Sn3PtS4Se2Te2 (P1)
functional: HSE06+D3(BJ)
computed band gap: 1.04 eV

CdZn3S3Te (P3m1)
functional: Stillinger-Weber (force field)
bulk modulus: 92 GPa

CoPt8 (No. 139), +1.5% biaxial (001) strain at constant perpendicular cell length
functional: HSE06
net magnetic moment: 0.59 μB per atom

15R-zinc monosulfide (No. 160), -4.5% uniaxial deformation along [1-100]
functional: r2SCAN+D4
computed band gap: 2.62 eV
experimental value: ZnS (phase not stated): band gap = 3.8 eV (n-type)

LiScPd2 (P4/mmm)
functional: PET-OMAD-S (machine-learned potential)
shear modulus (Hill average): 43.01 GPa
Young's modulus (Hill average): 113.2 GPa
highest zone-centre vibration of the computed cell: 413.3 cm⁻¹
Poisson's ratio (Hill average): 0.317
longitudinal speed of sound in a polycrystal: 4.700 km/s
transverse speed of sound in a polycrystal: 2.435 km/s

Al3S4SbSe2 (No. 8)
functional: PBEsol
remark: without LO-TO splitting
highest zone-center phonon frequency: 502 cm⁻¹

rhombohedral perovskite lanthanum aluminium oxide
functional: PBEsol
lowest optical phonon at the zone centre (negative if imaginary): 28.19 cm⁻¹
mean electronic relative permittivity: 4.781
long-wavelength refractive index (mean over directions): 2.187
birefringence (extraordinary less ordinary index): -0.018
experimental value: electronic permittivity = 4.51 (perovskite, single crystal, FTIR reflectivity with factorized TO-LO fit), refractive index = 2 (at 1240 nm, spectroscopic ellipsometry)

Ta2Nb3V (R-3m)
functional: PBEsol
bulk modulus: 197 GPa

Mg2CdZnO4 (P4mm), -4.5% biaxial strain in the (001) plane, other dimensions held
functional: HSE06
computed band gap: 1.96 eV

AlAs2Ga (No. 10)
functional: LDA
remark: doubtful: the gap is so narrow that the bands may be crossed or inverted
computed band gap: 0.06 eV

InMg3Ni2Rh2 (No. 69)
functional: PET-MAD-S 1.6 (machine-learned potential)
remark: without LO-TO splitting
highest zone-center phonon frequency: 334 cm⁻¹

Ir2PbGe (P-6m2)
functional: PBEsol
highest zone-centre vibration of the computed cell: 218.4 cm⁻¹
energy of mixing from IrPb and IrGe in the P63/mmc structure: 67.68 meV/atom

InN4Sc3 (No. 139), under an applied pressure of 1.5 GPa
functional: DD-RSH-CAM
computed smallest direct gap: 1.915 eV

LuO6Sc3 (No. 148)
functional: PBEsol
lowest optical phonon at the zone centre (negative if imaginary): 116.4 cm⁻¹
mean electronic relative permittivity: 4.469
mean lattice thermal conductivity at 300 K: 7.905 W/(m K)
lattice thermal conductivity across the c axis at 300 K: 8.865 W/(m K)
lattice thermal conductivity along the c axis at 300 K: 5.986 W/(m K)
mean lattice thermal conductivity at 300 K with a single isotope of each element: 7.907 W/(m K)

Al6As5Sb (P-4m2), at 1 GPa
functional: r2SCAN
lattice constant a: 4.058 Å
lattice constant c: 17.18 Å
density: 3.863 g/cm³
mean distance to the nearest neighbour: 2.472 Å
shortest distance from As to its first shell of neighbours: 2.460 Å
longest distance from As to its first shell of neighbours: 2.462 Å

Ga6RhSr (No. 123)
functional: HSE06
density of states within about 0.2 eV of the Fermi level: 0.283 states/eV per atom

F6HgInRb (No. 149)
functional: SevenNet-0 (machine-learned potential)
formation energy: -2.23 eV per atom

B2Ga2O7Sr (No. 155)
functional: r2SCAN
lattice constant a: 4.939 Å
lattice constant c: 24.95 Å
density: 3.409 g/cm³
mean distance to the nearest neighbour: 1.562 Å
mean distance from Ga to its 4 nearest neighbours: 1.829 Å

WC-type tantalum(III) nitride, +1.5% biaxial (10-10) strain at constant perpendicular cell length
functional: HSE06
lowest optical phonon at the zone centre (negative if imaginary): 506.2 cm⁻¹

Pd2VW (No. 65)
functional: LDA
formation energy: -0.09 eV per atom

Zr2AgIn (Pmmm)
functional: PET-OMAD-S (machine-learned potential)
lowest optical phonon at the zone centre (negative if imaginary): 95.70 cm⁻¹

AlInP2 (No. 156), under an applied pressure of 4 GPa
functional: r2SCAN
computed band gap: 1.74 eV
experimental value: Al0.5In0.5P (alloy, F-43m): smallest direct gap = 2.61 eV (film, 6e+17 carriers per cm³, p-type cladding layer in laser structure, photoreflectance)

Ag2PbSnS2Se2 (C2)
functional: PET-MAD-S 1.6 (machine-learned potential)
remark: without LO-TO splitting
highest zone-center phonon frequency: 318 cm⁻¹

Nb2Pd3 (No. 71), -1.5% uniaxial deformation along [010]
functional: r2SCAN
density of states within about 0.2 eV of the Fermi level: 0.683 states/eV per atom
energy relative to the unstrained cell: 1.663 meV/atom
uniaxial stress, positive in tension: -2.409 GPa

MgSe3Zn2 (No. 8)
functional: r2SCAN
formation energy: -1.04 eV per atom

Mg2O8V3 (No. 186)
functional: vdW-DF-cx
remark: doubtful: it includes the strain energy of another functional's geometry
formation energy: -2.65 eV per atom

AuCu4Zr (No. 216), +0.8% (111) biaxial strain
functional: PBEsol
lowest optical phonon at the zone centre (negative if imaginary): 103.1 cm⁻¹

AlGaLa2Zn2 (No. 8)
functional: PET-MAD-S 1.6 (machine-learned potential)
shear modulus (Hill average): 30.06 GPa
Young's modulus (Hill average): 74.79 GPa
highest zone-centre vibration of the computed cell: 245.1 cm⁻¹
energy of mixing from LaZnAl and LaZnGa in the Imm2 structure: -0.104 meV/atom
Poisson's ratio (Hill average): 0.244
longitudinal speed of sound in a polycrystal: 3.815 km/s

calcium disilicide (No. 212)
functional: r2SCAN
density: 2.490 g/cm³
mean distance to the nearest neighbour: 2.605 Å
lattice constant a: 6.356 Å
mean distance from the Ca site to its 8 nearest neighbours: 3.178 Å
experimental value: CaSi2 (R-3m): density = 2.5 g/cm³ (298 K)

zirconium disulphide (No. 166)
functional: MACE-MPA-0+D3(BJ) (machine-learned potential)
volume: 22.4 Å³ per atom

Ta4V3 (No. 191)
functional: BLYP
remark: doubtful: it includes the strain energy of another functional's geometry
formation energy: 0.00 eV per atom

MgZnSn2O6 (R3)
functional: r2SCAN
mean electron effective mass: 0.27 electron masses